DFT results

r2SCAN+U gives EuPuF6 (R-3m) a cell volume per atom of 23.4 Å³/atom.
r2SCAN+rVV10 predicts that Th4GeSe2S (P2/m) has a cell volume per atom of 25.9 Å³/atom.
r2SCAN gives Ca2YCu2Al7 (R-3m) a cell volume per atom of 18.7 Å³/atom.
r2SCAN+rVV10 predicts that Li2Pb3ZrSe6 (C2/m) has a cell volume per atom of 24.9 Å³/atom.
r2SCAN gives Nb2Ni2Pd (P4/mbm) a cell volume per atom of 14.4 Å³/atom.
r2SCAN gives AgCo3Pd2Se8 (R3m) a cell volume per atom of 19.3 Å³/atom.
r2SCAN+rVV10 predicts that Sr8Bi3AsI4 (R-3m) has a cell volume per atom of 39.1 Å³/atom.
r2SCAN gives Li3DySe3 (R-3) a cell volume per atom of 22.0 Å³/atom.
r2SCAN gives Mg5RuZn6 (Cmmm) a cell volume per atom of 16.2 Å³/atom.
r2SCAN+U gives MgTi11O20 (Pm) a cell volume per atom of 11.7 Å³/atom.
r2SCAN predicts that La4ZnC (C2/c) has a cell volume per atom of 29.8 Å³/atom.
Measurements on C18N2S2Br2F10 (P21/c) find a volume of 14.10 Å³/atom (110 K, diffraction). r2SCAN+rVV10 predicts that C18N2S2Br2F10 (P21/c) has a cell volume per atom of 13.6 Å³/atom.
r2SCAN gives V2MoCr2 (R-3m) a cell volume per atom of 12.9 Å³/atom.
r2SCAN+rVV10 predicts that CsReH2Cl8 (P-1) has a cell volume per atom of 24.3 Å³/atom.
r2SCAN gives Sc2Rh3Si (R-3m) a cell volume per atom of 15.7 Å³/atom.
r2SCAN predicts that BaZn3 (R-3m) has a cell volume per atom of 24.4 Å³/atom.
r2SCAN predicts that Ba11W4O23 (P1) has a cell volume per atom of 17.2 Å³/atom.
r2SCAN gives V2FePt (P4/mmm) a cell volume per atom of 13.0 Å³/atom.
r2SCAN+rVV10 gives SrCaHgP2 (Cmc21) a cell volume per atom of 24.5 Å³/atom.
r2SCAN+rVV10 predicts that KLiPuSe3 (Cmcm) has a cell volume per atom of 26.6 Å³/atom.
r2SCAN predicts that K2Na3OsO6 (C2/m) has a cell volume per atom of 14.3 Å³/atom.
r2SCAN predicts that Ca3Co4Ga4 (I-43m) has a cell volume per atom of 18.2 Å³/atom.
r2SCAN predicts that Hf2MoIr (P4/mmm) has a cell volume per atom of 17.7 Å³/atom.
r2SCAN gives BaCa2Zn2 (Cmmm) a cell volume per atom of 33.5 Å³/atom.